DFT results

Compound; Symmetry; System; experiment; Method; Result
Hf5Sn3; P6_3/mcm; -; -; r²SCAN; E_coh 5.66 eV/atom
A15 triniobium tin; Pm-3n; -; a = 5.295 Å (powder, 300 K, synchrotron X-ray diffraction); HSE06+D3; a 5.197 angstrom
cubic cadmium indium sulfide; -; using the r²SCAN-relaxed structure; smallest direct gap 2.5 eV (300 K, reflectivity); HISS; theoretical direct band gap 2.88 eV
Sr2SnSe5; P2_12_12; -; a = 12.057, b = 16.583, c = 8.639 Å (293 K, diffraction, on the paper's own axes); vdW-DF2; "a 12.545 angstrom; b 17.277 angstrom; c-axis length 8.926 angstrom"
zircon-type ytterbium orthovanadate; -; -; volume 12.87 Å³/atom (diffraction); r²SCANh; cell volume per atom 13 A^3/atom
CrB-type niobium monoboride; -; -; Debye temperature 566 K (0 K); revPBE+D3; "P-wave velocity 8.66 km/s; vT 5.37 km/s; θD 792 K"
CdO (cadmium(II) oxide); Fm-3m; -; smallest direct gap 2.3 eV (rock salt); r²SCAN+D3; theoretical direct band gap 1.53 eV
hübnerite (manganese(II) tungstate); -; -; volume 11.53 Å³/atom (diffraction); RPBE; cell volume per atom 12 A^3/atom
OsGe2; C2/m; -; -; PBE+D3; cell volume per atom 16 A^3/atom
MnNb2O6; Pbcn; -; -; r²SCAN+D4; spin magnetic moment μS on the manganese atom 4.10 μB
Rh2FeSn; I4/mmm; -; -; LAK; heat of formation -0.4 eV/atom
BaZnF4 (barium zinc fluoride); Cmc2_1; -; -; HSEsol; bulk modulus K 65 GPa
ulexite (NaCaB5O6(OH)6·5H2O); -; -; -; vdW-DF-cx; "second-order elastic constant C33 64.9 GPa; second-order elastic constant C44 19.1 GPa; second-order elastic constant C66 14.2 GPa"
LaFe4Sb12; Im-3; -; a = 9.139 Å (filled skutterudite); GGA-PBE; a 9.189 angstrom
L21 Ni2MnGa; -; -; a = 5.825 Å (cubic L2_1 Heusler austenite, powder, neutron diffraction); MS2; a 5.756 angstrom
KF; Fm-3m; -; shear modulus 16.88 GPa (rock salt, 298 K, Hill average of single-crystal constants, ultrasonic pulse), Young's modulus 41 GPa, Poisson's ratio 0.28, C11 65.8 GPa (rock salt, single crystal), C12 14.9 GPa (rock salt, single crystal); rVV10; "isotropic shear modulus 19.0 GPa; polycrystalline Young's modulus E 48.5 GPa; polycrystalline Poisson's ratio ν 0.280; second-order elastic constant C11 82.1 GPa; second-order elastic constant C12 14.2 GPa; second-order elastic constant C13 14.2 GPa"
CdCl2-type nickel(II) chloride; R-3m; -; a = 3.47 Å; vdW-DF2; "a 3.597 angstrom; c-axis length 17.478 angstrom"
Cs2PdSe8; I41/acd; -; -; BEEF-vdW; cell volume per atom 37 A^3/atom
La10OSe14; I4_1/acd; -; -; r²SCAN+rVV10; theoretical band gap 1.9 eV
Ca2CuO3; Immm; -; volume 12.56 Å³/atom (diffraction); PBE+D3; cell volume per atom 12 A^3/atom
BaMnF4; Cmc21; -; -; optB86b-vdW; "second-order elastic constant C33 61.7 GPa; second-order elastic constant C44 18.2 GPa; second-order elastic constant C66 22.7 GPa"
Mn2O3; Pbca; -; a = 9.412, b = 9.418, c = 9.423 Å (diffraction, on the paper's own axes); r²SCAN; "a 9.385 angstrom; b 9.451 angstrom; c-axis length 9.381 angstrom"
Cs2TeI6 (cesium hexaiodotellurate); Fm-3m; -; -; rVV10; heat of formation -0.8 eV/atom
scheelite SrWO4; I41/a; -; a = 5.414, c = 11.93 Å (powder, X-ray diffraction); r²SCANh; "a 5.423 angstrom; c-axis length 11.910 angstrom"